Formula  Symmetry  System  Functional  Remark  Result  lab value
LiLuNiSn  F4̄3m  -  MS0  -  electron effective mass 0.67 m₀  -
Na₂CN₂  C2/m  (001) biaxial strain, ε = +2%  GLLB-SC  -  directionally averaged hole effective mass (harmonic mean) 3.310 m₀  -
Cs₄RbAuO₂S  P4/mmm  -  SevenNet-0 (machine-learned potential)  -  lowest optical-branch frequency at the BZ center (negative for an imaginary mode) 21.63 cm^-1  -
BaLiSeF  P4/nmm  -  r²SCAN-L  -  directionally averaged hole effective mass (harmonic mean) 0.979 m₀  -
La₄SnAsTe₂  P2/m  -  HSE06  -  V/N 33.3 Å^3/atom  -
NbSn₂  Fddd  -  SevenNet-0 (machine-learned potential)  -  bulk elastic modulus 86 GPa  -
Mg₃Pd₄Hg₂  P3̄m1  -  MACE-MPA-0 (machine-learned potential)  -  V/N 17.6 Å^3/atom  -
InAl₂BP₄  Cm  -  r2SCAN  -  directionally averaged hole effective mass (harmonic mean) 0.394 m₀  -
P8SeS5  C2/m  -  rev-vdW-DF2  -  ΔH_f 0.01 eV per atom  -
ordered MgS₀.₂₅Se₀.₅Te₀.₂₅  C222  -1.6% [001] uniaxial strain  r2SCAN  -  directionally averaged hole effective mass (harmonic mean) 1.263 m₀; energy difference ΔE with respect to the unstrained lattice 0.572 meV/atom; stress along the uniaxial loading direction (positive for tension) -0.406 GPa  -
Nb₃W₄Mo  I4/mmm  external pressure of 2.5 GPa  r2SCAN  -  theoretical band gap E_g 0.00 eV  -
Y₂TaCo₂  Immm  (001) biaxial strain, ε = -1.5%  r2SCAN  -  V/N 18.9 Å^3/atom  -
Mg₃MoN₄  Pmn2₁  -  HSE06  -  a-axis length 6.711 angstrom; lattice parameter b 5.804 angstrom; cell parameter along the c axis 5.224 angstrom; volumetric mass density 3.671 g/cm^3; average nearest-neighbor distance 1.928 angstrom; shortest Mo nearest-neighbour distance 1.831 angstrom  -
TiRh₂Al  P4/mmm  -  PBEsol  -  electronic density of states near the Fermi level (within about 0.2 eV) 0.750 states/eV per atom; average Fermi velocity 3.060 10⁵ m/s  -
cubic Mn3Ga  Fm-3m  +3% biaxial strain in the (111) plane, other dimensions held  LDA  -  magnetization M 0.02 μB/atom  Mn3Ga (cubic D0_3, Fm-3m): saturation moment per atom = 0.133 μB (film, 300 K, on V-buffered MgO, possible atomic disorder)
FePd6Cu  P4/mmm  -  EAM (force field)  -  bulk elastic modulus 188 GPa  -
TaNi₅  P4/mmm  -  PBEsol  -  electronic density of states near the Fermi level (within about 0.2 eV) 0.955 states/eV per atom; DOS spin polarization near E_F -37.54 %; maximum local spin moment 0.446 μ_B  -
Ca₆Mg₂CN  P4/mmm  external pressure of 2 GPa  optPBE-vdW  -  theoretical band gap E_g 0.00 eV  -
La₂Rh₄FeAs₃  P4̄m2  -  HSE03  -  electronic density of states near the Fermi level (within about 0.2 eV) 0.379 states/eV per atom; DOS spin polarization near E_F -37.65 %; maximum local spin moment 3.349 μ_B  -
ordered Ta₀.₅Nb₀.₅SiP  Pm  -  mBEEF  doubtful: it includes the strain energy of another functional's geometry  ΔH_f -0.24 eV per atom  -
Hg2SnS2Te  I4/mmm  at 3 GPa  r2SCAN  -  V/N 23.9 Å^3/atom  -
CrAs₂S₄  P1̄  -  LDA  -  maximum local spin moment 3.151 μ_B  -
Hf₈NiAu₃  P4/mmm  -  HSE06  -  theoretical band gap E_g 0.00 eV  -
AgInTe2  Pca21  -  LDA  -  ΔH_f -0.10 eV per atom  AgInTe2 (I-42d): formation enthalpy = -115 kJ/mol (at 298 K, by electromotive force measurements)
Pb₄ZnSeTe₄  R3m  -  HSEsol  -  theoretical lowest direct band-gap energy E_dir 0.994 eV  -
C₇H₄I₂O  P2₁  -  rVV10  -  ΔH_f -0.15 eV per atom  -
Sr₄Hf₃O₁₀  I4/mmm  external pressure of 10 GPa  TASK  -  electron effective mass 0.50 m₀  -
Ni₃AgCu₄In₄  P3m1  -  PBEsol  -  electronic density of states near the Fermi level (within about 0.4 eV) 0.454 states/eV per atom  -
Ge4SeTe3  Pmc21  -1.5% biaxial strain in the (001) plane  HSE03  -  theoretical lowest direct band-gap energy E_dir 0.650 eV  -
L12 TiAl₃  Pm3̄m  (001) biaxial strain, ε = -0.75%  WC  -  V/N 15.2 Å^3/atom  -
Pd4Au5  I4/mmm  -  PBEsol  -  V/N 15.8 Å^3/atom  -
RuRh₄Ni₅  P3m1  -  PBEsol  -  electronic density of states near the Fermi level (within about 0.2 eV) 1.667 states/eV per atom; DOS spin polarization near E_F -35.08 %; maximum local spin moment 0.784 μ_B  -